DFT results

HSE06@PBE gives BaPbS$_2$ (R$\bar{3}$m) a calculated E$_g$^dir of 2.470 eV.

r²SCAN+rVV10 gives Bi$_4$Sb$_2$Te$_9$ (C2/m) a calculated E$_g$^dir of 0.584 eV.

PBEsol gives BAlN$_2$(010) surface (Pmn2$_1$) (20.2 Å thick layer) (remark: doubtful: the gap is so narrow that the bands may be crossed or inverted) a calculated E$_g$^dir of 0.261 eV.

PBE gives vacancy-ordered double perovskite Rb$_2$SnBr$_6$ (Fm$\bar{3}$m) a calculated E$_g$^dir of 1.296 eV.

r²SCAN gives InAl$_2$N$_3$(11$\bar{2}$0) surface (P3m1) (8.1 Å thick layer) a calculated E$_g$^dir of 1.440 eV.

PBEsol predicts that KNaF$_2$(11$\bar{2}$0) surface (R$\bar{3}$m) (7.0 Å thick layer) has a calculated E$_g$^dir of 4.893 eV.

HSE06 gives a (001) surface slab of BaCl$_2$ (slab thickness of about 9 Å) a calculated E$_g$^dir of 6.485 eV.

B3LYP+D3(BJ) predicts that delafossite CuGaO$_2$(11$\bar{2}$0) surface (R$\bar{3}$m) (5.9 Å thick layer) has a calculated E$_g$^dir of 2.487 eV. Experimentally, bulk CuGaO2 (Pna21) has a band gap of 1.47 eV (powder, diffuse reflectance absorption edge).

PBE0@PBE gives ZrSiC$_2$ (P6$_3$mc) a calculated E$_g$^dir of 2.273 eV.

LDA gives Ga$_3$AsSb$_2$(100) surface (I$\bar{4}$m2) (4.2 Å thick layer) a calculated E$_g$^dir of 0.717 eV.

PBEsol gives Y$_2$HfGeO$_7$ (Cm) a calculated E$_g$^dir of 4.367 eV.

PBE gives BaS (P6$_3$/mmc) a calculated E$_g$^dir of 2.340 eV. Experimentally, BaS (NaCl structure, Fm-3m) has a smallest direct gap of 3.94 eV (2 K, at X).

HSE03 gives In$_3$GaSe$_4$ (Pm) a calculated E$_g$^dir of 0.891 eV.

PBE predicts that ZnTeO$_4$ (Pnma) has a calculated E$_g$^dir of 1.080 eV.

HSE06@PBE predicts that NaNO$_2$(110) surface (Imm2) (6.1 Å thick layer) has a calculated E$_g$^dir of 4.733 eV. Experiment gives bulk NaNO2 (Imm2) an optical gap of 3.14 eV (293.15 K, optical absorption edge).

PBEsol gives Cd$_3$SeS$_2$(100) surface (Imm2) (8.4 Å thick layer) a calculated E$_g$^dir of 1.560 eV.

HSE06@PBE predicts that a sheet of Sb4S5Se (Cm) (1 layer) has a calculated E$_g$^dir of 1.359 eV.

HSE06 predicts that lonsdaleite Si(11$\bar{2}$0) surface (H-capped slab of thickness 9.5 Å) has a calculated E$_g$^dir of 2.244 eV. As measured, bulk Si (Fd-3m) has a smallest direct gap of 3.4 eV (298 K, at Γ).

LDA gives Sc$_2$InY$_2$N$_5$(010) surface (Immm) (4.7 Å thick layer) a calculated E$_g$^dir of 0.978 eV.

HSEsol predicts that TiWTe$_8$(110) surface (P422) (9.1 Å thick layer) (remark: doubtful: the step to a band edge, which was taken from another method's bands, may not hold here) has a calculated E$_g$^dir of 0.413 eV.

PBE0@PBE gives CdZnTe2 (Pmn21) a calculated E$_g$^dir of 2.348 eV.

HSE06@PBE gives monoclinic GaAlO$_3$(100) surface (C2/m) (5.8 Å thick layer) a calculated E$_g$^dir of 4.904 eV. Measurements on GaAlO3 (alloy, R-3c) find a band gap of 6.45 eV (film, XPS energy-loss onset).

LDA predicts that MgO(110) surface (Fm$\bar{3}$m) (11.9 Å thick layer) has a calculated E$_g$^dir of 2.117 eV. Experiment gives bulk MgO (rocksalt, Fm-3m) a band gap of 7.77 eV (300 K).

PBE+D3 predicts that BiSbSeTe$_2$ (R3m) has a calculated E$_g$^dir of 0.211 eV.